Computed values

Compound	Symmetry	Case	Functional	Remark	Result	observed
AlNi2Ge	Fm-3m	-	PET-OMat-S (machine-learned potential)	-	formation energy -0.37 eV/atom	-
HfWO4	Pc	+2% uniaxial strain along [001]	r2SCAN meta-GGA	-	density of states within about 0.4 eV of the Fermi level 0.331 states/eV per atom	-
Ti2BiScO6	R3	-	r2SCAN meta-GGA	-	density of states within about 0.2 eV of the Fermi level 0.414 states/eV per atom; spin polarisation near the Fermi level 93.13 %; largest spin moment on one atom 0.845 μB	-
SnGe6Si3	Cm	+2.4% uniaxial strain along [100]	MACE-MPA-0 (machine-learned potential)	-	energy relative to the unstrained cell 4.491 meV/atom; uniaxial stress, positive in tension 2.526 GPa	-
Fe2Co3Ni3	P-4m2	+1.5% biaxial strain in the (001) plane	DFT (PBEsol)	-	strain normal to the (001) plane -1.849 %	-
wurtzite SiC	-	-	DFT (PBE)	without LO-TO splitting	highest zone-center phonon 816 cm-1	SiC (3C (zinc blende), F-43m): highest zone-centre phonon 797.5 cm⁻¹ (292 K, FTIR reflectance)
WSSe	P-3m1	[11-20] axis strained uniaxially by +0.75%	optB88-vdW	-	energy relative to the unstrained cell 0.704 meV/atom; uniaxial stress, positive in tension 1.463 GPa	-
CdSnSSe	-	isolated sheet, strained -1.6% along both in-plane axes	DFT-LDA	doubtful	work function 4.16 eV	-
KMgScN2	P-4m2	+1.6% uniaxial strain along [001]	AM05	-	volume 19.3 Å³/atom	-
CdSiN2	R3m	in the unit cell of ZnSiN2	DFT (PBEsol)	-	mean distance to the nearest neighbour 1.759 Å; mean distance from the Cd site to its 4 nearest neighbours 2.050 Å	-
AlCu2Hf	P4mm	in the unit cell of TiCu2Al	PET-OMat-S (machine-learned potential)	-	lowest optical phonon at the zone centre (negative if imaginary) 131.8 cm⁻¹	-
Ga2ScY3N6	Pmmm	-	r2SCAN meta-GGA	-	density 5.801 g/cm³; mean distance to the nearest neighbour 2.323 Å; lattice constant a 3.318 Å; lattice constant b 4.662 Å; lattice constant c 9.903 Å; mean distance from the Ga site to its 6 nearest neighbours 2.334 Å	-
Ti2SrBaO6	Fm-3m	-	CHGNet 0.3.0 (machine-learned potential)	-	volume 12.7 Å³/atom	-
Sn5Si11	Pm	in the unit cell of Ge5Si11	r2SCAN meta-GGA	-	mean distance to the nearest neighbour 2.329 Å; mean distance from the Sn site to its 4 nearest neighbours 2.532 Å	-
ZrSi3C4	R3m	-	DFT (PBEsol)	-	electron effective mass 0.64 m_e	-
diamond cubic Si	Fd-3m	-	r2SCAN meta-GGA	-	bulk modulus 98 GPa	bulk modulus 97.9 GPa (diamond anvil XRD)